First-principles data

r²SCAN predicts that FeCo10B3 (Fm-3m) has a net moment of 1.24 μB/atom. r²SCAN+rVV10 gives Li3BaCuTe3 (Pmm2) a volume of 25.0 Å³/atom. r²SCAN gives O₅SrZr₂ (Cmmm, no. 65) a volume of 14.2 Å³/atom. r²SCAN+rVV10 gives Bi₃Pd₅Sc₂ (P3m1, no. 156) a density of 10.09 g/cm³, an energy above competing phases of 69 meV/atom, a cohesive energy of 4.46 eV/atom and a states at Fermi level of 0.29 per eV per atom. r²SCAN gives AsCrRh (P-62m, no. 189) a computed band gap of 0.00 eV. Experimentally, AsCrRh (P-62m) has a band gap of 0 eV (a metal, no gap). r²SCAN gives ZrTi2Co (Pnma) an energy of formation of -0.11 eV/atom. derived from r²SCAN and from the RPA on formation and cohesion (on r²SCAN's orbitals) predicts that gamma-BrCu has an excess of the RPA's formation energy over the functional's of -0.13 eV per atom. rev-vdW-DF2 predicts that ordered GeSe₀.₅S₀.₅ (Pnma, no. 62) has a computed band gap of 0.17 eV. Experimentally, GeSe0.5S0.5 (alloy, Pnma) has a band gap of 1.28 eV (optical absorption). r²SCAN+rVV10 gives BCo₂PSe₆ (P1, no. 1) a net moment of 0.00 μB/atom. optB86b-vdW predicts that BiCu (R-3m, no. 166) has a volume of 22.6 Å³/atom. r²SCAN predicts that Ag₃GaSe₄Sr (Fdd2, no. 43) has a volume of 23.7 Å³/atom. HSE06 gives B₂F₁₀Si (I-4m2, no. 119) a computed band gap of 10.60 eV.